| crystal | symmetry | theory | ε_∞ (HSE06) | experiment |
|---|---|---|---|---|
| SnP2S6 | R3, #146 | HSE06, on the structure from r2SCAN+rVV10 | 5.81 | electronic permittivity 4.551 (single crystal, along c, constant term A) |
| Rb2HfF6 | P-3m1 | HSE06, on the structure from r2SCAN | 2.08 | - |
| ordered LiBeSb0.5As0.5 | P-4m2, #115 | HSE06, on the structure from r2SCAN | 10.36 | - |
| cubic perovskite KMgF3 | - | HSE06, on the structure from r2SCAN+rVV10 | 2.00 | electronic permittivity 2.04 (cubic perovskite) |